Calculated properties

Within optB86b-vdW, a parallel bilayer of ZrS2 on GaSe in AbbA AbC stacking (sites lettered from the bottom, anions in capitals, strained to a common lattice) (remark: not checked against measurements; sensitive to the choice of valence shells) is found to have an energy relative to AbbA BcA stacking of 69.79 meV per unit cell and an interlayer spacing between the facing atomic planes of 3.621 Å.
Within ωB97M-V//r2SCAN+rVV10, HfF4 on low-cristobalite SiO2(101) with OSiMe3 and OH densities of 2.4 and 2.4 per nm², respectively (associative (non-dissociative) adsorption at 0.61 nm⁻²) (remark: not checked against measurements; distant slab atoms move, so it may depend on the cell's size; one of several forms of this termination) is found to have an adsorption energy (negative if bound) of -1.22 eV.
Within B3LYP-D4/C-PCM with no outer waters, aqueous [Co(NO3)2(H2O)3] (distorted pentagonal bipyramidal, quartet, ligand bound by 4 O; ligand, in any protonation state: nitrate) is found to have a O-H bond length of the most positive H of 0.971 Å, a zero-point energy of 276.9 kJ/mol and a coordination number of Co of 7.
an isolated slab of 6 cation layers cleaved from bulk α-Al2O3 (corundum, R-3c) along the (11-20) plane (H2O adsorbed on both surfaces at 1 per 36 Å² each, indexed to lattice parameters 4.8, 4.8 and 13.0 Å) was studied in r2SCAN on r2SCAN+rVV10 geometries (remark: the same calculation in r2SCAN+rVV10 missed its lab check), where its surface energy (mean of both faces, relative to the crystal and free H2O at 0 K) equals 1.23 J/m2 and its energy change from the bare film (per H2O taken up, negative if favorable) equals -2.362 eV.
Within B2GP-PLYP-D3(BJ)//ωB97X-D3(BJ), the dissociative attachment process e + SiCl2(CO) → Cl + SiCl(CO)⁻ in the gas phase (remark: not checked against measurements) is found to have a thermochemical threshold energy at 0 K of 2.14 eV.
The reaction AsH2* → AsH* + H* (decomposition of an adsorbed fragment; the group's H moves to a surface Si atom that is two bonds from its site, and its As atom bonds to a surface Si atom that is two bonds from its site) at the two atoms of one dimer (Si-AsH2 and Si-H) on otherwise clean Si(001)-2×1 (2.36 nm² cell) was studied in HSE06-D3(BJ)//r2SCAN+rVV10 (remark: r2SCAN+rVV10 missed its lab check on barriers; a bare dimer is flat rather than buckled in some state; a spin crossing wasn't calculated), where its activation barrier equals 0.84 eV.
Within LDA on r2SCAN geometries, slip by 1/6[11-2] on the (111) plane in CuAu [#123] (remark: not checked against measurements; the energy rises all the way to the end) is found to have a unstable stacking fault energy (relaxed only along the normal) of 237 mJ/m².
One Ne atom in hydrogenated amorphous silicon carbide (a-SiC:H, 42 at.% H, Si40C44H60 cell) (static structure, most stable location in one simulation box, center-to-nearest-atom distance in undisturbed glass: 2.13 Å, shortest contact: Ne···H 2.15 Å) was studied in r2SCAN+rVV10 (remark: the glass is a bond-switching model), where its harmonic wavenumber of the guest with the glass held still (highest mode) equals 150 cm-1, its harmonic wavenumber of the guest with the glass held still (2nd highest mode) equals 120 cm-1 and its harmonic wavenumber of the guest with the glass held still (3rd highest mode) equals 70 cm-1.
Within r²SCAN, the (V_{O} + H_{i}) complex in beta-gallium(III) oxide [#12] (O site surrounded by 4 Ga atoms averaging 2.01 Å away, m_tot(q = +3) = 0 μB, m_tot(q = +2) = 1 μB, q = +2 not in its ground-state configuration) (remark: one charge is never the lowest (negative U); the pair isn't bound at some charges) is found to have a mass-weighted displacement ΔQ between the charge states (+3/+2) of 3.03 amu^½ Å and a largest displacement of an atom between the charge states (+3/+2) of 0.37 Å.
Tricarbonyl(trimethylenemethane)ruthenium adsorbed on a full inhibitor layer of aniline (bound by aniline + OH* → C6H6N* + H2O; 3.9 per nm²) on amorphous Ta2O5 surface bearing 4.7 OH groups per nm² (1.27 nm² periodic slab, gas held at 10 Pa) was studied in transition-state theory on rev-vdW-DF2//r2SCAN+rVV10 (remark: not checked against measurements; one patch of a glass that a learned potential made; the slab has a lower form; with estimated vibrations), where its log10 of the equilibrium fractional coverage by the intact molecule, ignoring reactions (250 °C) equals -10.0.
HCl on Ge(111) whose top Ge atoms each carry one Cl (associative (non-dissociative) adsorption at 0.80 nm⁻²) was studied in HSE06-D3//r2SCAN+rVV10 (remark: not checked against measurements), where its adsorption energy (negative if bound) equals -0.16 eV.
A Ge_{Nb} center in ferroelectric LN [#161] was studied in r2SCAN with HSE06 band edges (remark: such peaks were too low in GaN; this method missed its lab check on levels), where its emission peak if radiative (electron capture at charge 0) equals 2.62 eV.
a T-phase (P42/nmc) HfO2 (110) film with 8 layers of metal ions and vacuum on both sides (hkl in the 3.6 × 3.6 × 5.2 Å cell setting, O → 2 F substitution at a coverage of 2 per 26 Å² on each surface) was studied in r2SCAN+rVV10 (remark: not checked against measurements; it may have no barrier to the lower form; only metastable), where its spacing between cation layers 7 and 8 (counted from the face with the higher vacuum level) equals 2.665 Å.
The ISF lying in the (111) plane of gallium antimonide [#216] (normal strain of −3% across the plane (negative = compressive), σ⊥ held at the resulting value and its work included, one per 48 Å in a periodic cell) was studied in TASK on r2SCAN geometries (remark: not checked against measurements; a shift away from the gap comes only from the repetition), where its calculated band gap narrowing equals 0.099 eV, its valence band edge relative to the perfect crystal's equals -0.008 eV and its conduction band edge relative to the perfect crystal's equals -0.107 eV.
Within PBE0-D3(BJ)//ωB97X-D3(BJ), the gas-phase dissociative electron attachment e⁻ + WCl5(NHMe) → WCl4(NHMe)⁻ + Cl (remark: not checked against measurements) is found to have a thermochemical threshold energy at 0 K of -0.75 eV.
Within CCSD(T)//ωB97X-D3(BJ), AlHFCl → AlHCl + F (gas phase) (remark: not checked against measurements) is found to have a bond dissociation energy at 0 K of 6.78 eV.
The etch reaction AgCl(s) + CF3COOH(g) → Ag(CF3COO)(g) + HCl(g) of bulk AgCl [Fm-3m] was studied in HSE06-D3(BJ)//r2SCAN+rVV10 (remark: only r2SCAN+rVV10 has a lab check's verdict), where its overall reaction energy per atom removed equals 2.95 eV.
a free-standing (001) slab of polar orthorhombic (Pca21) ZrO2 with 6 cation layers (polar c axis, 2 O replaced by 2 F apiece on each surface per 27 Å² cell, faces labeled by the as-cut polarization) was studied in one-shot HSE06 on r2SCAN+rVV10 orbitals and geometries (remark: not checked against measurements; the film left that phase as it relaxed, and what it became depends on the search; the k-mesh can miss a band edge), where its ionisation energy (polarization's positive face) equals 8.64 eV, its ionisation energy (polarization's negative face) equals 8.64 eV, its electron affinity (polarization's positive face) equals 2.98 eV, its electron affinity (polarization's negative face) equals 2.98 eV and its calculated band gap (counting any surface states) equals 5.67 eV.
A Mo atom (bonded to 5 Cl, and to 2 Mo of the surface) of intact adsorbed MoCl5 on bare Mo(110) slab (surface coverage 0.89 nm⁻²) was studied in r2SCAN on r2SCAN+rVV10 geometries (remark: may be in another magnetic state; at best metastable, as a reacted form is lower), where its Bader charge of Mo (ground state) equals 1.13 e, its Bader charge of Mo (with the core hole, counting its charge) equals 0.75 e and its adsorbate's gain of Bader electrons with the core hole (which overstates the charge transfer) equals 1.20.
Within unimolecular rate theory on ωB97M(2)//PBE0-D3(BJ), gaseous Ir(cod)Cp (10 Pa in 100 Pa of N2, cod: 1,5-cyclooctadiene) (remark: the same calculation in ωB97M-V missed its lab check on main-group rates; faster routes may be missing) is found to have a log10 of an upper bound on the total one-step unimolecular decomposition rate in s⁻¹ (100 °C) of -36.6, a log10 of an upper bound on the total one-step unimolecular decomposition rate in s⁻¹ (200 °C) of -25.1, a log10 of an upper bound on the total one-step unimolecular decomposition rate in s⁻¹ (300 °C) of -17.7, a log10 of an upper bound on the total one-step unimolecular decomposition rate in s⁻¹ (400 °C) of -12.4 and a temperature at which an upper bound on the total one-step unimolecular decomposition rate reaches 0.01 s⁻¹ of 750 °C.
the Si_Ir defect 4.4 Å beneath the Al/Ir-terminated (110) surface of IrAl was studied in RPBE on rescaled rev-vdW-DF2 geometries (remark: the same calculation in rev-vdW-DF2 missed its lab check on pure metals), where its substitution energy (Si taken from solid Si, Ir returned to solid Ir) equals 2.91 eV.
Pd on C's site in 4H-SiC [P63mc] (4H polytype, hexagonal (h) C site, charge +2, no free-carrier scattering, 1e20 defects/cm³) was studied in r2SCAN + T-matrix and Boltzmann transport (remark: this method missed its lab check on dopants that give free carriers), where its mean phonon-defect scattering rate from the mass change alone (2 THz) equals 1.0 ns⁻¹, its mean phonon-defect scattering rate from the mass change alone (3 THz) equals 7.5 ns⁻¹, its mean phonon-defect scattering rate from the mass change alone (4 THz) equals 48 ns⁻¹, its mean phonon-defect scattering rate from the mass change alone (6 THz) equals 360 ns⁻¹, its mean phonon-defect scattering rate from the mass change alone (8 THz) equals 85 ns⁻¹ and its mean phonon-defect scattering rate from the mass change alone (12 THz) equals 74 ns⁻¹.
Within r²SCAN, an O atom (bonded to 2 In and 2 Zn at 2.01 to 2.31 Å) in In-Ga-Zn oxide (amorphous, 1:1:2 metal atomic ratio) (quenched, defect-free, sample ID 4) (remark: such values missed their lab check; a learned potential made the glass; the sign means little, as η is near 1) is found to have a quadrupole coupling C_Q of ¹⁷O of -3.02 MHz and a field-gradient asymmetry η of 0.96.
Experimentally, MoSi2 (I4/mmm) has a formation enthalpy of -132 kJ/mol (298 K, Knudsen effusion). Within RPA@PBEsol//rev-vdW-DF2, α-MoSi2 [I4/mmm] (remark: not checked against measurements) is found to have a formation energy of -0.46 eV/atom.